* SnMgTe2 [R-3m]: MACE-MPA-0 (machine-learned potential) (remark: without LO-TO splitting) highest Γ-point phonon frequency 188 cm⁻¹
* WRuAg2 [I-4m2]: DFT-PBEsol (remark: without LO-TO splitting) highest Γ-point phonon frequency 212 cm⁻¹
* tetragonal rutile vanadium dioxide: PET-OMat-S (machine-learned potential) (remark: doubtful: it relaxed to a cell whose proportions differ from the given one's by over 8%; without LO-TO splitting) highest Γ-point phonon frequency 772 cm⁻¹ [experiment: VO2 (low-temperature phase, P21/c): highest zone-centre phonon 710 cm⁻¹ (infrared-active, E perpendicular to a_m, infrared spectroscopy)]
* HgBeS2 [R3m]: DFT-r2SCAN (remark: without LO-TO splitting) highest Γ-point phonon frequency 593 cm⁻¹
* 3R-niobium disulphide [R3m]: HSE06+D3(BJ) (remark: without LO-TO splitting) highest Γ-point phonon frequency 411 cm⁻¹ [experiment: highest zone-centre phonon 450 cm⁻¹ (3-layer polytype, Raman spectroscopy)]
* wurtzite boron phosphide, +2.25% biaxial strain in the (11-20) plane, other dimensions held: WC (remark: without LO-TO splitting) highest Γ-point phonon frequency 795 cm⁻¹ [experiment: unstrained BP (zinc blende, F-43m): highest zone-centre phonon 794 cm⁻¹ (300 K, Raman scattering)]
* Ta2AlLaO8 [P2/m]: PET-OMAD-S (machine-learned potential) (remark: without LO-TO splitting) highest Γ-point phonon frequency 806 cm⁻¹
* ZnBeTe2 [Pmn21]: PET-OMat-S+D3(BJ) (machine-learned potential) (remark: without LO-TO splitting) highest Γ-point phonon frequency 500 cm⁻¹
* NbYP2 [R-3m]: PET-MAD-S 1.6 (machine-learned potential) (remark: without LO-TO splitting) highest Γ-point phonon frequency 351 cm⁻¹
* HfZrCuIn [I4/mmm], at 15 GPa: DFT-PBEsol (remark: without LO-TO splitting) highest Γ-point phonon frequency 244 cm⁻¹
* SrCaO2 [P4/mmm], at 6 GPa: DFT-r2SCAN (remark: without LO-TO splitting) highest Γ-point phonon frequency 412 cm⁻¹
* Ba2LaRuO6 [R-3], +0.75% biaxial strain in the (0001) plane: SevenNet-0 (machine-learned potential) (remark: not the ground state; without LO-TO splitting) highest Γ-point phonon frequency 690 cm⁻¹